With TPSS, we obtain for B2 TaRu an electronic DOS in a window of about ±0.2 eV centered on the Fermi energy of 1.506 states/eV per atom and a Fermi velocity averaged over the Fermi surface of 3.449 10⁵ m/s. With CHGNet 0.3.0 (machine-learned potential), we obtain for monoclinic La2TaAsO8 (space group Cm) (biaxial ε∥ = -1%, (001) plane) an atomic volume of 13 A^3/atom. Calculations on GaIn3PAs3 (space group Amm2) with PET-MAD-S 1.6 (machine-learned potential) yield a heat of formation of -0.4 eV per atom. With DFT (PBEsol), we obtain for trigonal Co2OTe (space group P3m1) (uniaxially strained by +1.2% along [11-20]) a magnetic moment per atom of 0.7 Bohr magnetons per atom. With GFN1-xTB (tight binding), we obtain for wurtzite gallium monophosphide (space group P6_3mc) an energy relative to the R-3m phase of -143.4 meV per atom. Calculations on wurtzite cadmium(II) selenide (space group P6_3mc) with DFT (PBE) yield a calculated Eg (direct) of 0.669 eV. In experiments on it, the band gap is 1.8 eV (295 K). With DFT (PBEsol), we obtain for monoclinic GeSi2N4 (space group Pm) a calculated VBM–CBM gap of 3.4 eV. With PET-MAD-S 1.6 (machine-learned potential), we obtain for ZrTi3Si2Ge2 (space group Pmmm) (remark: without LO-TO splitting) a top zone-centre optical mode of 344 cm⁻¹. With MACE-MPA-0 (machine-learned potential), we obtain for orthorhombic YZrFe2Co2 (space group Imm2) (remark: without LO-TO splitting) a top zone-centre optical mode of 248 cm⁻¹. With HSE06@PBE, we obtain for orthorhombic indium(II) sulfide (starting from orthorhombic Pnnm) a calculated VBM–CBM gap of 1.5 eV. In experiments on it, the band gap is 2.07 eV (β, orthorhombic, indirect). With PW91, we obtain for monoclinic CrBiMoSb3 (space group Pm) (uniaxially strained by -1.2% along [100]) a magnetic moment per atom of 0.8 Bohr magnetons per atom. Calculations on delafossite copper aluminum dioxide (space group R-3m) with DFT (PBE) (remark: without LO-TO splitting) yield a top zone-centre optical mode of 731 cm⁻¹. In experiments on it, the highest zone-centre phonon is 767 cm⁻¹ (delafossite, powder, Raman spectroscopy).